According to optPBE-vdW, GeSe (I4/m) has an average volume per atom of 30.0 Å³ per atom. Experiment gives GeSe (Pnma) a volume of 22.91 Å³/atom (diffraction).
At the MACE-MPA-0 (machine-learned potential) level, Ca4ScTe6Y (C2/m) (remark: without LO-TO splitting) shows a highest phonon wavenumber at q = 0 (without LO–TO splitting) of 182 cm⁻¹.
According to r2SCAN+D4, AsCdSb (P3m1) has a near-Fermi-level density of states (DOS, window half-width ≈ 0.2 eV) of 0.361 states/eV per atom and an average band velocity magnitude at E_F of 8.417 10⁵ m/s.
According to HISS, BeHg5Se4Te2 (P3m1) has a calculated bandgap of 0.19 eV.
According to HSE, MgCN2 (R-3m) has a calculated bandgap of 5.12 eV.
According to r²SCAN, AlBiMg2O6 (R3) has a low-frequency dielectric constant of 11.9.
At the GW (G₀W₀@HSE06) level, F3KLi2 (I4/mmm) shows a calculated bandgap of 11.92 eV.
At the GGA-PBEsol level, Ag4Zn2InGa (Cmmm) (+0.75% uniaxial strain along [001]) shows an average volume per atom of 16.6 Å³ per atom.
According to PBEsol on HSE06 bands + SOC, Cd2SSe (P-4m2) (+4.5% biaxial strain in the (110) plane) (remark: doubtful) has a directionally averaged electron mobility at room temperature of 530.0 cm²/Vs, an average electron mobility in the strained plane at room temperature of 532.3 cm²/Vs, a mobility of electrons along the normal to the strained plane at room temperature of 525.4 cm²/Vs, an isotropically averaged hole mobility (T = 300 K) of 66.62 cm²/Vs, an average μ_h in the strain plane at room temperature of 49.02 cm²/Vs and a 300 K hole mobility in the direction normal to the strained plane of 101.8 cm²/Vs.
According to vdW-DF-cx, La2Zn3 (P-3m1) (on the lattice of Sr2Zn3) has a calculated bandgap of 0.00 eV.
At the HSE level, GeMn2 (P63/mmc) (-1% biaxial strain in the (0001) plane) shows a net magnetic moment μ of 2.75 μB per atom.
At the HSE level, Y4Sc2WO12 (P1) shows a calculated bandgap of 4.87 eV.